First-principles data

Formula; Symmetry; System; Method; Remark; Result; experiment
KTaO3; Pm-3m; +2% biaxial strain in the (110) plane; PBEsol; -; mean atomic volume 13.1 Å³/atom; unstrained KTaO3 (Pm-3m): volume 12.69 Å³/atom (298 K, diffraction)
MgCoTi2; F-43m; with the lattice vectors of Mn2CoMg; PBEsol+SOC; -; "DOS near EF (about ±0.2 eV) 1.083 states/eV per atom; maximum local spin moment 0.738 Bohr magnetons; maximum on-site orbital magnetic moment (absolute value) 0.017 Bohr magnetons"; -
Ba2AlGeP; P21/m; -; rSCAN; doubtful: it includes the strain energy of another functional's geometry; enthalpy of formation -0.85 eV per atom; -
Ca3SiO; Imma; +2% uniaxial strain along [100]; HSE06; -; calculated Eg 0.55 eV; unstrained Ca3SiO (Imma): band gap 0.87 eV (powder, diffuse reflectance)